* PtS$_2$Se$_2$Ti (space group P$\bar{3}$m1, trigonal): LDA volume per atom 18.5 Å³ per atom
* Ba$_2$Mn$_2$O$_8$Sr (space group R$\bar{3}$m, rhombohedral), (0001)-plane biaxial strain: +0.75%: r2SCAN volume per atom 15.2 Å³ per atom
* Ba2OsBiO6 (space group R-3), -1.5% uniaxial strain along [1-100]: MACE-MPA-0 (machine-learned potential) (remark: not the ground state; doubtful: the cells may differ in a second way, such as a distortion that only some of them made, so their differences needn't come from the stated change) volume per atom 15.9 Å³ per atom
* KGeO6I (space group P312): HSE06 volume per atom 14.8 Å³ per atom
* AlBN2 (space group P3m1), at 4 GPa: r2SCAN volume per atom 8.1 Å³ per atom
* H$_4$Li$_4$OS$_3$ (space group Pm, monoclinic): PBE0 volume per atom 13.4 Å³ per atom
* AuCaP (space group P6$_3$/mmc, hexagonal): SevenNet-l3i5 (machine-learned potential) volume per atom 21.4 Å³ per atom [measured: volume = 20.47 Å³/atom (diffraction)]
* MgGeP$_2$ (magnesium germanium phosphide) (space group P$\bar{4}$m2, tetragonal): PET-OMat-S (machine-learned potential) volume per atom 22.5 Å³ per atom
* Pb4Se2STe (space group Cm), -1% uniaxial strain along [001]: PBEsol volume per atom 28.8 Å³ per atom
* InS (indium monosulfide) (space group P6$_3$/mmc, hexagonal): HSE06+D3 volume per atom 26.8 Å³ per atom [measured: InS (Pnnm): volume = 23.29 Å³/atom (diffraction)]
* Ir$_2$RhV (space group P4/mmm, tetragonal), (110)-plane biaxial strain: +1%: HSE06 volume per atom 13.7 Å³ per atom
* Al$_3$Ru$_2$ (space group I4/mmm, tetragonal), +1% uniaxial deformation along [100]: r2SCAN+rVV10+SOC volume per atom 13.5 Å³ per atom
* As$_2$CrHf (space group P$\bar{3}$m1, trigonal), (0001)-plane biaxial strain: -2%: N12 volume per atom 16.5 Å³ per atom
* AgAl$_6$Ca (space group P4/mmm, tetragonal): r2SCAN+SOC volume per atom 19.9 Å³ per atom
* TaAs$_2$ (tantalum diarsenide) (space group C2/m, monoclinic): r2SCAN volume per atom 18.1 Å³ per atom
* Ga$_3$Ru$_2$ (space group I4/mmm, tetragonal): rev-vdW-DF2 volume per atom 14.0 Å³ per atom
* F$_2$Fe$_2$OPb$_2$S$_2$ (space group I4/mmm, tetragonal): HSE06 volume per atom 16.8 Å³ per atom
* SiC (silicon carbide) (space group Imm2, orthorhombic), (010)-plane biaxial strain: +2.25%: PBEsol volume per atom 11.2 Å³ per atom [measured: unstrained SiC (27-layer polytype, R3m): volume = 10.34 Å³/atom (diffraction)]
* AgRuSnZn (space group F$\bar{4}$3m, cubic): MACE-MPA-0 (machine-learned potential) volume per atom 16.4 Å³ per atom
* Ga2S2Se (space group Cc), -2% biaxial strain in the (001) plane: PET-OMat-S (machine-learned potential) volume per atom 23.6 Å³ per atom
* Cl$_4$LiY (space group C2/m, monoclinic): r2SCAN+D3(BJ) volume per atom 24.9 Å³ per atom
* AlGaLu$_6$N$_2$ (space group Fm$\bar{3}$m, cubic): PBEsol volume per atom 19.0 Å³ per atom
* AuMg5 (space group P-62m): r2SCAN+SOC volume per atom 19.7 Å³ per atom
* AgCuIn$_3$La (space group P$\bar{6}$m2, hexagonal): PBEsol volume per atom 22.0 Å³ per atom